{"compound": "wurtzite-stannite CdLi2GeS4", "method": "r²SCAN", "total magnetic moment per atom [μB/atom]": 0.00}
{"compound": "Tl4RhCs3", "space_group": "P4/mmm, #123", "method": "r²SCAN", "ρ [g/cm³]": 5.78, "E_compound − E_competing phases [meV atom⁻¹]": 48, "cohesive energy [eV/atom]": 2.12, "density of states at the Fermi level [per eV per atom]": 0.66}
{"compound": "HfLuRbO4", "space_group": "Pmc21, #26", "system": "compare: mixture", "method": "RPBE", "RPBE equilibrium volume [Å3/atom]": 15.19, "E_form (GGA-RPBE) [eV/atom]": -2.838}
{"compound": "Ga2Ni3Tb3", "space_group": "Cmcm, #63", "method": "PBE", "B0 [GPa]": 85}
{"compound": "Eu3O4Br", "space_group": "Cmcm", "method": "PBE", "mean atomic volume [Å3/atom]": 17.3}
{"compound": "Ni2La9Sb8", "space_group": "P31m, #157", "method": "r²SCAN", "enthalpy of formation [eV/atom]": -1.24}
{"compound": "HgNa2O2", "space_group": "I4/mmm, #139", "method": "an optimally tuned hybrid (PBE-based)", "tuned fraction of short-range exact exchange [%]": 24.0, "spread Ω of the Wannier function used in the optimal tuning [Å²]": 0.99}
{"compound": "AgPS3", "space_group": "C2/m, #12", "method": "DD-r2SCANH with spin-orbit coupling", "calculated electronic band gap [eV]": 2.78}
{"compound": "elpasolite Cs2NaLaCl6", "space_group": "Fm-3m", "method": "DD-r2SCANH with spin-orbit coupling", "DD-r2SCANH minimum direct gap minus fundamental gap [eV]": 0.00}
{"compound": "PtNi3", "space_group": "I4/mmm, #139", "method": "PBE", "total magnetic moment per atom [μB/atom]": 0.61, "experimental value": "Ni0.75Pt0.25 (alloy): saturation moment per atom 0.44 μB"}
{"compound": "Cu2YBS4", "space_group": "I-42m, #121", "method": "HSE06", "mean atomic volume [Å3/atom]": 16.5}
{"compound": "Mg2SiO4", "space_group": "Fddd", "method": "r2SCAN+U", "total magnetic moment per atom [μB/atom]": 0.00}
{"compound": "Pt4BaSe6", "space_group": "C2/m, #12", "system": "ISPIN = 1", "method": "r²SCAN", "enthalpy of formation [eV/atom]": -0.78}
{"compound": "CoGd2BaO5", "space_group": "Immm, #71", "method": "PBE", "enthalpy of formation [eV/atom]": -2.66}
{"compound": "HgCdTe2", "space_group": "R32", "method": "r2SCAN+rVV10", "calculated electronic band gap [eV]": 0.25}
{"compound": "EuCs4Si2Te6", "space_group": "P1, #1", "method": "PBE", "enthalpy of formation [eV/atom]": -0.88}
{"compound": "double perovskite Sc2MnNiO6", "method": "r2SCAN+U", "shear modulus [GPa]": 94.8, "modulus of elasticity in tension [GPa]": 246}
{"compound": "MnSc4Si4", "space_group": "C2/m, #12", "method": "PBE", "mean atomic volume [Å3/atom]": 17.4}
{"compound": "Fe2TlF7", "space_group": "P4/mbm, #127", "method": "r2SCAN+U", "total magnetic moment per atom [μB/atom]": 0.00}
{"compound": "GeAsTe", "space_group": "R-3m, #166", "method": "r2SCAN+D4", "total magnetic moment per atom [μB/atom]": 0.00}
{"compound": "TaNCl", "space_group": "Pmmn, #59", "system": "compare: mixture", "method": "PBE against the same mixture", "PBE decomposition energy Ed (compound minus competing-phase mixture) [meV atom⁻¹]": 49}
{"compound": "KTaP2O8", "space_group": "C2/m, #12", "method": "r²SCAN", "shear modulus [GPa]": 21, "modulus of elasticity in tension [GPa]": 52}
{"compound": "SrIF", "space_group": "P4/nmm, #129", "method": "HSE06", "total magnetic moment per atom [μB/atom]": 0.00}
{"compound": "matlockite-type SrBrF", "space_group": "P4/nmm, #129", "method": "AFQMC on cohesion (with the RPA's size correction)", "AFQMC cohesive energy [eV/atom]": 4.72, "relative correlation contribution to the cohesive energy [%]": 24}
{"compound": "Mo2Rb3Cl9", "space_group": "R3m, #160", "method": "r2SCAN+rVV10", "mean atomic volume [Å3/atom]": 26.3, "experimental value": "Mo2Rb3Cl9 (P63/mmc): volume 27.00 Å³/atom (diffraction)"}
{"compound": "MgTl2O4", "space_group": "P4122, #91", "method": "r²SCAN", "clamped-ion permittivity ε∞ computed with the r2SCAN functional": 6.39}
{"compound": "PrFeCo4", "space_group": "P-6m2", "method": "r²SCAN", "remark": "4f moments left out", "total magnetic moment per atom [μB/atom]": 1.51}
{"compound": "MoSrRa2O6", "space_group": "I4/m, #87", "method": "HSE06", "calculated electronic band gap [eV]": 3.50}
{"compound": "V4O8H", "space_group": "Pm, #6", "method": "r²SCAN", "shear modulus [GPa]": 115, "modulus of elasticity in tension [GPa]": 290}
{"compound": "Te7SCl2", "space_group": "P1", "method": "r2SCAN+D4", "total magnetic moment per atom [μB/atom]": 0.00}
{"compound": "Bi2RbClF6", "space_group": "P-3m1, #164", "method": "HSE06", "enthalpy of formation [eV/atom]": -2.35}
{"compound": "HfIBr2", "space_group": "C2/m", "method": "HSEsol", "calculated electronic band gap [eV]": 1.01}